orthorhombic HfTa2AlC4 [Pmmm] by LAK → ΔH_f -0.55 eV atom⁻¹
rhombohedral Mg2Cd3S4Se [R3m], +1.5% isotropic strain within the (10-10) plane by PBEsol+D3(BJ) → computed band gap E_g 0.92 eV
In3AlP3As [Amm2], -1.2% biaxial strain in the (010) plane by DFT-r2SCAN → a-axis lattice constant 4.090 Å, b lattice parameter 8.325 Å, unit-cell parameter c 11.55 Å, mass density 4.553 g cm⁻³, average nearest-neighbor distance 2.462 Å, minimum first-shell coordination distance d_min of Al 2.387 Å
monoclinic PNO2Cl6 [C2/m] by r2SCAN+D3(BJ) → ΔH_f -0.46 eV atom⁻¹
MgAl2O4 [Cmcm] by r2SCAN+D3(BJ)-ATM → lowest ω_opt(Γ) (< 0 if imaginary) 119.5 1/cm, average ε_∞ 3.083, long-wavelength index of refraction (isotropic average) 1.756 [experimental value: MgAl2O4 (Fd-3m): electronic permittivity 2.77 (300 K, infrared reflectance); MgAl2O4 (spinel, Fd-3m): refractive index 1.719 (at 589 nm, artificial)]
orthorhombic V2MoO8 [Cmm2], +1% isotropic strain within the (001) plane by DFT-PBEsol (remark: doubtful: two programs disagree under PBEsol) → computed band gap E_g 0.73 eV
monoclinic W7Ir [C2/m] by HISS → average volume per atom 15.5 Å³/atom
In3B2AsSb4 [R3m] by PET-OMAD-S (machine-learned potential) (remark: doubtful: the cell isn't fully relaxed) → stiffness matrix element C44 2.36 GPa, ν_H 0.416, empirically predicted hardness H_V 1.488 GPa, polycrystalline longitudinal sound velocity 3.406 km/s, transverse wave speed c_T in a polycrystalline solid 1.290 km/s, Debye temperature derived from elastic moduli 147.0 K
Cd5SSe2Te2 [R3m] by DFT-PBEsol → stiffness matrix element C44 12.58 GPa, ν_H 0.361, polycrystalline longitudinal sound velocity 3.456 km/s, transverse wave speed c_T in a polycrystalline solid 1.611 km/s, Debye temperature derived from elastic moduli 174.4 K
monoclinic zinc germanium arsenide [C2] by PET-MAD-S 1.6 (machine-learned potential) → average volume per atom 22.6 Å³/atom [experimental value: ZnGeAs2 (I-42d): volume 22.40 Å³/atom (diffraction)]
cubic copper(I) tetracyanoborate [P-43m], -3% uniaxial strain parallel to [001] by DFT-PBEsol → average volume per atom 15.4 Å³/atom
tetragonal HfZrMo2Si2 [I4mm] by PET-MAD-S 1.6 (machine-learned potential) → average volume per atom 16.9 Å³/atom
F [R-3m], at 4.5 GPa by r2SCAN+D3(BJ) → lowest ω_opt(Γ) (< 0 if imaginary) -36.58 1/cm
CoAuCu [P3m1] by DFT-PBEsol → average volume per atom 13.3 Å³/atom
rhombohedral ordered Ga0.8Al0.2As [R3m] by optB88-vdW → computed band gap E_g 0.54 eV [experimental value: Ga0.8Al0.2As (alloy, F-43m): band gap 1.76 eV (film, low temperature, -400 mV bias, photocurrent onset)]
tetragonal RuNi2Al2Ge [I4/mmm] by DFT-r2SCAN → electronic density of states near the Fermi level (within about 0.4 eV) 0.413 states/eV per atom, maximum zone-centre phonon frequency ω_max of the modelled cell 373.7 1/cm